Calculated properties

Crystal & Symmetry & System & measured & Functional & Theoretical E$_g$^dir [eV] \\
\hline
RbKGeF6 & P3m1 & (11-20) surface, 5.9 Å film & - & HSE06@PBE & 7.662 \\
gallium aluminum nitride GaAlN$_2$ & - & film, in (11-20) orientation,, thickness of about 8 Å, with substitution of the outermost Ga by B & - & RPBE & 2.273 \\
GaAlO3 & R-3 & (10-11) surface, 4.0 Å film & GaAlO3 (alloy, R-3c): band gap 6.45 eV (film, XPS energy-loss onset) & PBEsol & 2.655 \\
indium aluminum arsenide In$_2$AlAs$_3$ & Imm2 & (010) face, 12.6 Å slab & - & PBEsol & 0.923 \\